## W3SSe5 in P3m1, #156
r²SCAN+rVV10 results
remark: without LO-TO splitting
maximum zone-center phonon frequency (no LO-TO splitting): 364 cm⁻¹

## Ba2Au in Cmce
r²SCAN results
remark: without LO-TO splitting
maximum zone-center phonon frequency (no LO-TO splitting): 86 cm⁻¹

## RhSn in P6_3/mmc, #194
WC results
remark: without LO-TO splitting
maximum zone-center phonon frequency (no LO-TO splitting): 204 cm⁻¹

## rhombohedral LN in R3c, #161, +2.4% shear strain between [0001] and [1-100]
r²SCAN results
remark: without LO-TO splitting
maximum zone-center phonon frequency (no LO-TO splitting): 889 cm⁻¹
expt.: unstrained LiNbO3 (R-3): highest zone-centre phonon = 738 cm⁻¹ (powder, Raman scattering)

## V2CGe in R3m, #160
GGA-PBEsol results
remark: without LO-TO splitting
maximum zone-center phonon frequency (no LO-TO splitting): 691 cm⁻¹

## ordered Sr0.5Ca0.5Al0.5Ga0.5 in F-43m, #216
GGA-PBEsol results
remark: without LO-TO splitting
maximum zone-center phonon frequency (no LO-TO splitting): 194 cm⁻¹

## ScInZnSe3 in Cmcm, #63, +2% biaxial strain in the (010) plane, other dimensions held
r²SCAN results
remark: without LO-TO splitting
maximum zone-center phonon frequency (no LO-TO splitting): 255 cm⁻¹

## chalcopyrite copper gallium telluride
HSE results
remark: without LO-TO splitting
maximum zone-center phonon frequency (no LO-TO splitting): 209 cm⁻¹

## CaScCu2Ge2 in P-3m1, #164
GGA-PBEsol results
remark: without LO-TO splitting
maximum zone-center phonon frequency (no LO-TO splitting): 251 cm⁻¹

## FeP2 in I4/mcm
HSE results
remark: without LO-TO splitting
maximum zone-center phonon frequency (no LO-TO splitting): 450 cm⁻¹

## rhombohedral graphite (carbon), +1.12% shear strain between [1-100] and [11-20]
GFN1-xTB (tight binding) results
remark: without LO-TO splitting
maximum zone-center phonon frequency (no LO-TO splitting): 1508 cm⁻¹
expt.: unstrained C (diamond, Fd-3m): highest zone-centre phonon = 1332 cm⁻¹ (single crystal, T2g, Raman)

## RbCaH2F in P4/mmm
r²SCAN results
remark: without LO-TO splitting
maximum zone-center phonon frequency (no LO-TO splitting): 1148 cm⁻¹